DFT results

Compound & Space group & Theory & Result & observed \\
\hline
GeHfIr & Pnma & r2SCAN & theoretical band gap 0.00 eV & band gap = 0 eV (a metal, no gap) \\
CoScSi & Pnma & r2SCAN & volume 14.5 Å³/atom & - \\